{"compound": "L12 FeNi3", "space_group": "Pm-3m", "method": "PBE+D3", "formation energy from the elements [eV atom⁻¹]": -0.08}
{"compound": "BaCuSF", "space_group": "P4/nmm", "method": "vdW-DF-cx", "formation energy from the elements [eV atom⁻¹]": -2.15}
{"compound": "wurtzite ZnO", "space_group": "P63mc", "measured": "a = 3.249, c = 5.207 Å (wurtzite, 298 K, natural zincite)", "method": "revTPSS", "lattice constant a [Å]": 3.260, "lattice parameter c [Å]": 5.240}
{"compound": "CsBa2SnS4Cl", "space_group": "P21/c", "measured": "volume 30.44 Å³/atom (153 K, diffraction)", "method": "LDA", "volume per atom [A^3/atom]": 28.8}
{"compound": "EuB6", "space_group": "Pm-3m", "method": "HSE06", "formation energy from the elements [eV atom⁻¹]": -0.49}
{"compound": "C14 ScFe2", "space_group": "P63/mmc", "method": "r2SCAN", "formation energy from the elements [eV atom⁻¹]": -0.14}
{"compound": "L10 NbIr", "measured": "a = 2.848, c = 3.863 Å (diffraction)", "method": "r2SCAN+D4", "lattice constant a [Å]": 2.855, "lattice parameter c [Å]": 3.858}
{"compound": "rocksalt KF", "measured": "a = 5.34 Å (rock-salt, powder X-ray diffraction)", "method": "PBE0", "lattice constant a [Å]": 5.365}
{"compound": "ZrGeTe4", "space_group": "Cmc21", "measured": "a = 3.979, b = 15.93, c = 10.996 Å (150 K, diffraction, on the paper's own axes)", "method": "vdW-DF-cx", "lattice constant a [Å]": 3.969, "lattice constant b [Å]": 15.816, "lattice parameter c [Å]": 10.965}
{"compound": "NaBaP3O9", "space_group": "P212121", "measured": "a = 5.785, b = 11.055, c = 12.278 Å (diffraction, on the paper's own axes)", "method": "AM05", "lattice constant a [Å]": 5.877, "lattice constant b [Å]": 11.174, "lattice parameter c [Å]": 12.403}
{"compound": "NaCl-type NaI", "measured": "bulk modulus 15.1 GPa (rocksalt, 293 K)", "method": "RPBE", "bulk modulus K [GPa]": 12}
{"compound": "BaTiSi3O9", "space_group": "P-6c2", "measured": "bulk modulus 117.9 GPa (benitoite, low-pressure hexagonal, single crystal, single-crystal X-ray diffraction compression)", "method": "revPBE+D3", "bulk modulus K [GPa]": 111}
{"compound": "paraelectric SbSI", "space_group": "Pnma", "measured": "volume 29.49 Å³/atom (diffraction)", "method": "HSE06", "volume per atom [A^3/atom]": 32.2}
{"compound": "IrS2", "space_group": "Pnma", "measured": "volume 16.54 Å³/atom (diffraction)", "method": "PBEsol", "volume per atom [A^3/atom]": 16.5}
{"compound": "A15 Mo3Al", "method": "BLYP", "formation energy from the elements [eV atom⁻¹]": -0.23}
{"compound": "FeB-type MnB", "measured": "a = 5.56, b = 2.977, c = 4.145 Å (diffraction, on the paper's own axes)", "method": "r2SCAN+D4", "lattice constant a [Å]": 5.460, "lattice constant b [Å]": 2.950, "lattice parameter c [Å]": 4.094}
{"compound": "Na2ZnSn2S6", "space_group": "Fdd2", "measured": "volume 25.28 Å³/atom (293 K, diffraction)", "method": "vdW-DF2", "volume per atom [A^3/atom]": 27.6}
{"compound": "γ-Si3N4", "space_group": "Fd-3m", "measured": "a = 7.8 Å (γ, powder, X-ray diffraction)", "method": "MS2", "lattice constant a [Å]": 7.722}
{"compound": "chalcopyrite CuInTe2", "measured": "Young's modulus 64 GPa (chalcopyrite, ultrasound), Poisson's ratio 0.313", "method": "vdW-DF-cx", "orientation-averaged shear modulus G [GPa]": 19.1, "isotropic Young's modulus [GPa]": 50.6, "orientation-averaged Poisson's ratio": 0.327, "elastic stiffness c11 [GPa]": 64.5, "elastic stiffness c12 [GPa]": 41.7, "elastic stiffness c13 [GPa]": 40.8}
{"compound": "face-centered cubic Ni", "measured": "saturation moment per atom 0.616 μB (extrapolated to 0 K)", "method": "B3LYP", "magnetic moment [μB/atom]": 0.78}
{"compound": "BaH2", "space_group": "Pnma", "measured": "volume 18.54 Å³/atom (diffraction)", "method": "r2SCAN", "volume per atom [A^3/atom]": 18.7}
{"compound": "3R-CuCrO2", "method": "PBEsol+U, on the crystal relaxed again in that, with a U of 2.8 eV on Cr", "remark": "the highest polar mode's", "zone-center TO phonon frequency [1/cm]": 690}
{"compound": "MnSn2", "space_group": "I4/mcm", "method": "optB88-vdW", "remark": "in its own antiferromagnetic order", "magnetic moment [μB/atom]": 0.00}
{"compound": "calcite-type FeCO3", "measured": "bulk modulus 123.7 GPa (siderite, isotropic polycrystal average)", "method": "r2SCAN+D3, under hydrostatic pressure", "remark": "D3 may have made this false", "bulk modulus K [GPa]": 124}